First-principles data

With DFT-HSE06, we obtain for VNbCSn [P-6m2, #187] a volume of 14 Å³/atom.
Calculations on Mg2La2Pd [I4/mmm, #139] with PET-OMAD-S (machine-learned potential) yield a volume of 26 Å³/atom.
Calculations on BiSbS3 [P21/m] with DFT-HSE06 yield a volume of 27 Å³/atom.
With SG4, we obtain for Ag2HgGeTe4 [I-4, #82] (biaxial ε∥ = -0.75%, (001) plane) a volume of 31 Å³/atom.
With PET-OMAD-S (machine-learned potential), we obtain for Hg3Se2Te [P3m1, #156] a volume of 31 Å³/atom.
Calculations on La3As2S [Immm, #71] with HISS yield a volume of 28 Å³/atom.
Calculations on Cu2GeS2Se [Imm2] (+0.5% biaxial strain in the (001) plane) with DFT (LDA) yield a volume of 19 Å³/atom.
With AM05, we obtain for LiZn2AlO4 [I-42m, #121] a volume of 11 Å³/atom.
With rev-vdW-DF2, we obtain for SnSiGe2 [R3m, #160] a volume of 26 Å³/atom.
With DFT-PBEsol, we obtain for Tl4SbPBi2 [I-4, #82] a volume of 36 Å³/atom.
With DFT-HSE06, we obtain for Sn3Si7 [I-4m2] a volume of 24 Å³/atom.
With GFN1-xTB (tight binding), we obtain for B2NP [I-42d] (-1% uniaxial strain along [100]) a volume of 9 Å³/atom.
With DFT-r2SCAN, we obtain for Bi3SbO2Se4 [Cm, #8] a volume of 25 Å³/atom.
With DFT-PBEsol, we obtain for CsSbSTe [R3m, #160] a volume of 33 Å³/atom.
Calculations on Hf2TiTe6 [P-3m1, #164] with r2SCAN+D3(BJ) yield a volume of 29 Å³/atom.
With WC, we obtain for Rb2PdCdHgCl8 [Cm] a volume of 26 Å³/atom.
With PBEsol+D3(BJ), we obtain for RbAu3S2 [P-3m1, #164] (remark: doubtful: it relaxed to a cell whose proportions differ from the given one's by over 8%) a volume of 24 Å³/atom.
Calculations on CdCN2 [R-3m] with PET-OMat-S (machine-learned potential) yield a volume of 14 Å³/atom. Measurements on it find a volume of 13.10 Å³/atom (diffraction).
With WC, we obtain for ScAuC2 [Amm2] a volume of 13 Å³/atom.
Calculations on Nb2OSe3 [P3m1, #156] with rVV10 yield a volume of 20 Å³/atom.
Calculations on MgScCu2 [Fm-3m, #225] (biaxial ε∥ = -2%, (111) plane) with DFT-r2SCAN yield a volume of 16 Å³/atom.
Calculations on MnP-type platinum monogermanide with PET-OMAD-S (machine-learned potential) yield a volume of 16 Å³/atom. Measurements on PtGe (Pnma) find a volume of 16.14 Å³/atom (diffraction).
Calculations on α-mercuric sulfide (biaxial ε∥ = +0.8%, (11-20) plane) with PET-MAD-S 1.6+D3(BJ) (machine-learned potential) yield a volume of 24 Å³/atom. When unstrained HgS (P3221) is measured, the volume is 23.55 Å³/atom (diffraction).
With DFT-r2SCAN, we obtain for AlInSiS [Cc, #9] a volume of 24 Å³/atom.